Calculated properties

compound & space group & system & observed & functional & remark & result \\
\hline
TaW & - & (100) film, about 8 Å thick, with Ti for the outermost Ta & - & r²SCAN & - & work function φ 3.7 eV \\
Hf3C2N & Immm, orthorhombic & (001) slab, d_slab = 14.6 Å & - & GGA-PBEsol & - & average distance from each atom to its closest neighbor 2.233 Å; height difference between the highest and lowest nuclei in the film 12.89 Å; minimum interatomic distance 2.151 Å \\
LuScSi2O7 & C2, monoclinic & O-site N (NO) (site 1 of 4), on 1 of 21 sublattice sites & - & GGA-PBE & - & M_tot per cell 1 μ_B; largest on-site spin moment 0.532 μ_B \\
D0a Cu3Al & - & (100) slab, d_slab = 8.3 Å & - & LDA & - & mean density of states in a window of roughly ±0.2 eV centred on EF 0.391 states/eV per atom \\
In2Ga3AlN6 & Pm & neutral Al-on-Ga antisite (site 3 of 3), 24-atom cell & - & GGA-PBE & - & average displacement of first-nearest-neighbor atoms away from the defect site -0.053 Å; largest displacement magnitude among host-lattice atoms 0.058 Å \\
K2Au3 & Immm, orthorhombic & (100) slab, d_slab = 4.8 Å & - & PET-OMAD-S (machine-learned potential) & - & surface energy per unit area 0.5 J/m^2 \\
BaSrZr2O6 & I-42m, tetragonal & - & - & rigid-ion Morse (force field) & - & bulk elastic modulus 158 GPa \\
ZrSiO4 (zirconium silicate) & C2, monoclinic & Si-site Ga (GaSi), with 25% gallium & - & GGA-PBE & - & M_tot per cell 1 μ_B; largest on-site spin moment 0.396 μ_B \\
NaFeF3 (sodium iron trifluoride) & Cmcm, orthorhombic & (110) slab, d_slab = 12.1 Å & - & r²SCAN+rVV10 & doubtful: differences from other cells or methods may come from unequal k-meshes, smearings or other settings & largest on-site spin moment 3.473 μ_B \\
CdCl2 (cadmium chloride) & R-3m, rhombohedral & ultrathin sheet, N = 2 layers & - & PBE+D4 & - & electron affinity χ 4.4 eV \\
1T-titanium diselenide & - & Se-site P (PSe), with 25% phosphorus & - & PBE+D3(BJ) & - & mean density of states in a window of roughly ±0.4 eV centred on EF 0.439 states/eV per atom \\
rutile SnO2 & P42/mnm & (100) surface, 14.5 Å film & SnO2 (rutile, P42/mnm): ionisation energy = 8.5 eV & HSE06@PBE & - & E_vac − E_VBM 9.4 eV \\
Mg3SSe2 & P-3m1, trigonal & (10-10) slab, d_slab = 9.8 Å & - & GGA-PBEsol & - & E_vac − E_VBM 4.3 eV \\
Cd4HgTeSe4 & Cm, monoclinic & - & - & r²SCAN & - & mean Te–neighbor distance (4 nearest neighbors) 2.814 Å; mean Se–neighbor distance (4 nearest neighbors) 2.672 Å \\
B4P3N & P-43m, cubic & - & - & PW91 & - & directional harmonic mean hole mass ⟨1/mh*⟩⁻¹ 0.286 m_e \\
Cd2AsBr & P3m1, trigonal & (11-20) slab, d_slab = 4.5 Å & - & GGA-PBE & - & surface energy per unit area 0.1 J/m^2 \\
Sn3Ge2Si & P3m1, trigonal & neutral Ge vacancy (VGe) (next to 1 Ge and 3 Sn), vs. pure elements, 24 atoms/cell & - & GGA-PBEsol & - & defect formation enthalpy ΔHf 1.3 eV \\
InGa4AsP4 & I-4, tetragonal & - & - & GGA-PBE & doubtful: it includes the strain energy of another functional's geometry & formation energy per atom -0.3 eV atom⁻¹ \\
rhombohedral lanthanum aluminate & - & (11-20) slab, d_slab = 10.7 Å & - & PBE+D3 & - & E_vac − E_VBM 6.2 eV \\
La4CrWO12 & Amm2, orthorhombic & - & - & PBEsol+U & doubtful: it includes the strain energy of another functional's geometry & enthalpy of mixing ΔH_mix from the I-42m end members La2CrO6 and La2WO6 6.365 meV per atom \\
sphalerite zinc telluride & - & (110) slab, d_slab = 6.6 Å & surface energy = 0.56 J/m² ((110) face, fracture energy, fracture experiments) & bond-order (force field) & - & surface energy per unit area 0.7 J/m^2 \\
rock-salt indium nitride & - & - & InN (P63mc): volume = 15.39 Å³/atom (diffraction) & r²SCAN & - & atomic volume 13 Å³/atom \\
ordered Mg0.5Zn0.5O & P3m1, trigonal & (11-20) slab, d_slab = 8.2 Å & - & GGA-PBE & - & electron affinity χ 3.7 eV \\
ScBiO2Se & Cmcm, orthorhombic & - & - & GGA-PBE & - & formation energy per atom -1.9 eV atom⁻¹ \\
BiSbSeTe2 & R3m, rhombohedral & ultrathin sheet, N = 2 layers & - & PBE+D3(BJ) & - & cleaving energy 0.5 J/m^2 \\
alpha-Ti & P63/mmc & (0001) surface, 4.6 Å film & - & GGA-PBE & - & mean density of states in a window of roughly ±0.2 eV centred on EF 1.983 states/eV per atom \\
PbSiGe2 & P3m1 & (11-20) surface, 4.2 Å film & - & r²SCAN+SOC & doubtful & mean density of states in a window of roughly ±0.2 eV centred on EF 0.280 states/eV per atom \\
fcc silver & - & (111) slab, d_slab = 4.7 Å & - & rev-vdW-DF2 & doubtful & mean density of states in a window of roughly ±0.2 eV centred on EF 0.297 states/eV per atom \\
MgZnGeS4 & Imma & - & - & r²SCAN & doubtful: the gap is so narrow that the bands may be inverted & directional harmonic mean hole mass ⟨1/mh*⟩⁻¹ 1.144 m_e \\
ordered In0.5Ga0.5N & P3m1, trigonal & neutral N vacancy (VN) (next to 1 Ga and 3 In), +1% biaxial epitaxial strain on (0001) (ordered-phase indexing), 36-atom simulation cell, elemental phases as reference & - & GGA-PBEsol & - & defect formation enthalpy ΔHf 1.6 eV \\
GeSiN2O & P21, monoclinic & (001) slab, d_slab = 9.6 Å & - & GGA-PBEsol & - & surface energy per unit area 1.6 J/m^2 \\
IrNiSi2 & Pmc21 & (010) surface, 6.0 Å film & - & LDA & - & mean density of states in a window of roughly ±0.2 eV centred on EF 0.612 states/eV per atom \\